DFT results

crystal & symmetry & system & functional & result & experiment \\
\hline
Pt4S2Se5Te & Cm & - & PBE+D3(BJ) & lattice constant a 11.85 Å; lattice constant b 3.750 Å; lattice constant c 11.81 Å; β of the conventional cell 113.3 ° & - \\
orthorhombic AgInS$_2$ & Fdd2 & Hg$_\text{Ag}$ defect, -1% biaxial strain in the (110) plane, 1/8 doping & DFT (PBEsol) & lattice constant a 8.122 Å; lattice constant b 8.389 Å; lattice constant c 11.23 Å; mean distance from the doped site to its 4 nearest neighbours 2.574 Å; change in volume per atom 1.148 % & - \\
rhombohedral MoSiC$_2$ & R3m & - & DFT (PBE) & lattice constant a 3.113 Å; lattice constant c 16.77 Å; density 5.239 g/cm³; mean distance to the nearest neighbour 1.937 Å; shortest distance between two atoms 1.879 Å & - \\
monoclinic Au$_2$Cu$_5$ & C2/m & - & DFT (PBEsol) & lattice constant a 8.704 Å; lattice constant b 2.719 Å; lattice constant c 7.778 Å; density 12.86 g/cm³; mean distance to the nearest neighbour 2.548 Å; β of the conventional cell 93.22 ° & - \\
monoclinic InGa$_3$Se$_2$S$_2$ & Pm & - & PBE+D3(BJ) & lattice constant a 9.079 Å; lattice constant b 3.754 Å; lattice constant c 11.80 Å; density 4.649 g/cm³; mean distance to the nearest neighbour 2.420 Å; β of the conventional cell 104.1 ° & - \\
marcasite-type OsSb$_2$ & - & - & r2SCAN meta-GGA & lattice constant a 5.967 Å; lattice constant b 6.721 Å; lattice constant c 3.242 Å & a = 5.938, b = 6.696, c = 3.204 Å (298 K, diffraction, on the paper's own axes) \\
tetragonal TiTaMo$_6$ & P4/mmm & - & DFT (PBE) & lattice constant a 4.493 Å; lattice constant c 6.358 Å & - \\
monoclinic Na$_2$Zn$_2$S$_3$ & P2$_1$/c & Li$_\text{Na}$ defect, 1/8 substitution & DFT (PBEsol) & lattice constant a 6.871 Å; lattice constant b 7.007 Å; lattice constant c 6.842 Å; mean distance from the doped site to its 3 nearest neighbours 2.499 Å; change in volume per atom -1.974 % & - \\
tetragonal PdGa$_5$ & I4/mcm & In$_\text{Pd}$ defect, 1/4 substitution & DFT (PBEsol) & lattice constant a 6.466 Å; lattice constant c 10.21 Å; mean distance from the doped site to its 10 nearest neighbours 2.827 Å; change in volume per atom 4.880 % & - \\
cubic Laves phase SrPd$_2$ & Fd$\bar{3}$m & - & DFT (PBEsol) & lattice constant a 7.781 Å & a = 7.826 Å (C15 Cu2Mg type) \\
PdSeO3 & - & sheet & DFT (PBE) & lattice constant a 4.066 Å; lattice constant b 6.620 Å; height between the outermost atoms 3.922 Å & - \\
tetragonal Si$_4$C & I$\bar{4}$m2 & Sb$_\text{Si}$ defect (site 5 of 5), with 2.5% antimony & r2SCAN meta-GGA & lattice constant a 3.537 Å; lattice constant c 25.48 Å; mean distance from the doped site to its 4 nearest neighbours 2.471 Å; change in volume per atom 1.216 % & - \\
ZB InP & - & Ga$_\text{In}$ defect, 1/16 substitution & DFT-LDA & lattice constant a 5.806 Å; mean distance from the doped site to its 4 nearest neighbours 2.370 Å; change in volume per atom -1.393 % & - \\
tetragonal HfTiO$_4$ & P$\bar{4}$2$_1$m & - & DFT (PBE) & lattice constant a 4.763 Å; lattice constant c 6.214 Å & - \\
orthorhombic SbSeBr & Pnma & Te$_\text{Br}$ defect, 1/8 substitution & DFT (PBEsol) & lattice constant a 8.142 Å; lattice constant b 3.983 Å; lattice constant c 10.46 Å; mean distance from the doped site to its 2 nearest neighbours 2.992 Å; change in volume per atom -0.167 % & - \\
InGaNAs & P3m1 & - & DFT (PBE) & lattice constant a 3.713 Å; lattice constant c 6.616 Å; density 5.749 g/cm³; mean distance to the nearest neighbour 2.278 Å; shortest distance between two atoms 2.186 Å & - \\
tetragonal LaAlO$_3$ & I4/mcm & - & DFT (PBE) & lattice constant a 5.387 Å; lattice constant c 7.671 Å & - \\
tetragonal CuVOTe & P4/nmm & - & DFT (PBEsol) & lattice constant a 3.589 Å; lattice constant c 9.420 Å; density 7.064 g/cm³; mean distance to the nearest neighbour 2.308 Å; shortest distance between two atoms 2.019 Å & - \\
tetragonal HfTiZr$_2$O$_8$ & I$\bar{4}$2m & - & r2SCAN meta-GGA & lattice constant a 5.033 Å; lattice constant c 10.43 Å & - \\
InGaS3 & P1 & Pb substituting for In (4-fold site), 1 in 6 & DFT (PBE) & lattice constant a 3.817 Å; lattice constant b 7.467 Å; lattice constant c 8.244 Å; mean distance from the doped site to its 4 nearest neighbours 2.663 Å; change in volume per atom 1.292 % & - \\
monoclinic SiGe & Cm & S$_\text{Ge}$ defect (site 5 of 5), 1/15 substitution & DFT (PBEsol) & lattice constant a 6.831 Å; lattice constant b 3.918 Å; lattice constant c 16.10 Å; mean distance from the doped site to its 4 nearest neighbours 2.436 Å; change in volume per atom -0.399 % & - \\
tetragonal PtNiAl$_4$ & I422 & Ag$_\text{Ni}$ defect, with 25% silver & DFT (PBE) & lattice constant a 6.066 Å; lattice constant c 5.128 Å; mean distance from the doped site to its 10 nearest neighbours 2.726 Å; change in volume per atom 2.926 % & - \\
orthorhombic W$_4$GeSi$_7$ & Amm2 & - & DFT (PBE) & lattice constant a 3.246 Å; lattice constant b 6.495 Å; lattice constant c 15.85 Å & - \\
monoclinic In$_2$Ga$_4$P$_5$As & Pm & Ge$_\text{P}$ defect (site 4 of 5), with 20% germanium & DFT (PBEsol) & lattice constant a 7.006 Å; lattice constant b 3.927 Å; lattice constant c 9.889 Å; mean distance from the doped site to its 4 nearest neighbours 2.475 Å; change in volume per atom 2.192 % & - \\
tetragonal Al$_5$PAs$_4$ & I$\bar{4}$m2 & Pb$_\text{Al}$ defect (site 3 of 3), 1/25 substitution & DFT (PBEsol) & lattice constant a 4.007 Å; lattice constant c 28.35 Å; mean distance from the doped site to its 4 nearest neighbours 2.748 Å; change in volume per atom 1.590 % & - \\
tetragonal CaSeO$_4$ & I4$_1$/a & - & DFT (PBEsol) & lattice constant a 5.054 Å; lattice constant c 11.59 Å & a = 5.047, c = 11.664 Å (tetragonal) \\
Ti$_2$AlN MAX phase & - & - & DFT (PBEsol) & lattice constant a 2.964 Å; lattice constant c 13.54 Å & a = 2.999, c = 13.65 Å \\
8H-ZnS & - & P$_\text{S}$ defect (site 3 of 4), with 4.17% phosphorus & r2SCAN meta-GGA & lattice constant a 3.801 Å; lattice constant c 24.99 Å; mean distance from the doped site to its 4 nearest neighbours 2.306 Å; change in volume per atom -0.042 % & - \\
MgZnO2 & P3m1 & under -1.5% of biaxial strain in the (0001) plane & DFT (PBEsol) & lattice constant a 3.218 Å; lattice constant c 5.213 Å & - \\
trigonal W$_2$Se$_3$Te & P3m1 & Bi$_\text{W}$ defect (next to 6 Se), 1/8 substitution & PBE+D3(BJ) & lattice constant a 3.438 Å; lattice constant c 12.81 Å; mean distance from the doped site to its 6 nearest neighbours 2.769 Å; change in volume per atom 5.082 % & - \\
trigonal CdZnO$_2$ & P3m1 & - & DFT (PBE) & lattice constant a 3.433 Å; lattice constant c 5.681 Å; density 6.009 g/cm³; mean distance to the nearest neighbour 2.044 Å; mean distance from Cd to its 4 nearest neighbours 2.192 Å & - \\
Fe5Pt2Ni3 & P4/mmm & Ru substituting for Fe (next to 4 Fe and 8 Pt), 20% Ru & DFT (PBEsol) & lattice constant a 2.607 Å; lattice constant c 17.83 Å; mean distance from the doped site to its 12 nearest neighbours 2.681 Å; change in volume per atom 1.694 % & - \\